Task: estimate the GGA-PBE result for RbFeO2 (I-42d).
Answer: volume 17.3 Å³/atom
In experiments on RbFeO2 (Pbca), the volume is 16.86 Å³/atom (298 K, diffraction).

Q: What does GGA-PBE give for YScAl2O6 (C2/c) (no spin)?
A: The formation energy is -3.29 eV/atom.

Q: What does r²SCAN+rVV10 give for Zn2BeMoN4 (I-4)?
A: The computed band gap is 2.11 eV.

Task: estimate the GGA-PBE result for CrRbBr₃ (Pm3̄m).
Answer: volume 30.0 Å³/atom

Task: estimate the r2SCAN meta-GGA result for CrCeB₄ (Pbam).
Answer: net magnetic moment 0.00 μB/atom

Q: What does GGA-PBE give for Al₅Pt₂O₁₀H₃ (R3̄m)?
A: The density is 6.36 g/cm³, the energy above competing phases is 20 meV/atom, the cohesive energy is 5.45 eV/atom and the states at Fermi level is 0.06 per eV per atom.

Task: estimate the r2SCAN meta-GGA result for PbF₄ (lead tetrafluoride) (I4/mmm).
Answer: density 6.40 g/cm³, energy above competing phases 20 meV/atom and cohesive energy 3.31 eV/atom
In the lab, PbF4 (I4/mmm) shows a density of 6.7 g/cm³ and a cohesive energy of 3.02 eV per atom (heats of formation).

Q: What does GGA-PBE give for Mg2NbN3 (C2/m)?
A: The computed least direct gap is 1.22 eV.

Task: estimate the r²SCAN+rVV10 result for Cu2MoSe4 (P-42m).
Answer: net magnetic moment 0.00 μB/atom

Q: What does r²SCAN+rVV10 give for Cu₃FeCsAs₂ (P3̄m1)?
A: The formation energy is -0.21 eV/atom.

Task: estimate the r2SCAN meta-GGA result for LiUN2 (I41/amd).
Answer: density 8.47 g/cm³, energy above competing phases -55 meV/atom and cohesive energy 5.58 eV/atom

Task: estimate the HSEsol result for SnZnTl₂Se₄ (I4̄2m).
Answer: computed band gap 0.83 eV